Simulation summary

Task: estimate the DFT-HSE06 result for orthorhombic BaSiO3.
Answer: calculated electronic band gap 6.40 eV

Task: estimate the DFT-HSE06 result for Sc2In2Al3N7 in Cm (-2.4% uniaxial strain along [010], other dimensions held).
Answer: calculated electronic band gap 3.01 eV

Q: What does HSE06+D3 give for SeO2 in Pmc21, no. 26 (under 1 GPa pressure)?
A: The calculated electronic band gap is 5.23 eV.

Task: estimate the DFT-PBEsol result for SiCP2 in P2/m, no. 10.
Answer: calculated electronic band gap 0.00 eV

Q: What does LDA (VWN) give for ordered FrZn0.5Cd0.5As in P-6m2, no. 187 ((0001) in-plane biaxial strain of +1.5%)?
A: The calculated electronic band gap is 0.00 eV.

Task: estimate the DFT (LDA) result for 4H-SiC in P63mc, no. 186 (initial structure: P63mc, variant 1).
Answer: calculated electronic band gap 2.27 eV
In the lab, SiC (P63mc) shows a band gap of 3.26 eV (4H, indirect).

Task: estimate the DFT-r2SCAN result for A15 V3Sn ((111) in-plane biaxial strain of -1.5%).
Answer: calculated electronic band gap 0.00 eV
Experiment gives unstrained V3Sn (Pm-3n) a band gap of 0 eV (a metal, no gap).

Q: What does DFT-PBEsol give for PbZnS2 in P4/mmm?
A: The calculated electronic band gap is 0.00 eV.

Task: estimate the mBEEF result for the titanium niobium nitride TiNbN2 in P4/mmm, no. 123 ((001) in-plane biaxial strain of -0.8%).
Answer: calculated electronic band gap 0.00 eV

Q: What does DFT (LDA) give for Cu3Au-type PtNi3 ((111) in-plane biaxial strain of +2%)?
A: The calculated electronic band gap is 0.00 eV.

Q: What does BLYP+D3 give for kesterite Cu2ZnSnSe4 (sheared by +1.5% between the [100] and [001] axes)?
A: The calculated electronic band gap is 0.00 eV.
Experiment gives unstrained Cu2ZnSnSe4 (I-4) a band gap of 1.0 eV (direct).

Q: What does r2SCAN+D3(BJ) give for ZrSn2S4Se2 in Cm (+0.8% uniaxial strain along [010])?
A: The calculated electronic band gap is 0.81 eV.

Q: What does DFT-PBEsol give for Fe4CoSn2 intermetallic in R-3m, no. 166 (under 6 GPa pressure)?
A: The calculated electronic band gap is 0.00 eV.

Task: estimate the DFT-r2SCAN result for Mg4SnSiO8 in P3m1 (+2% uniaxial strain along [1-100]).
Answer: calculated electronic band gap 3.67 eV

Q: What does rVV10 give for the copper tin oxide CuSnO2 in C2/m, no. 12 (-4.5% biaxial strain in (010), no Poisson relaxation) (remark: doubtful: the gap is so narrow that the bands may be crossed or inverted)?
A: The calculated electronic band gap is 0.11 eV.

Q: What does DFT-r2SCAN give for the strontium uranium cadmium oxide Sr2UCdO6 in Fm-3m, no. 225?
A: The calculated electronic band gap is 1.97 eV.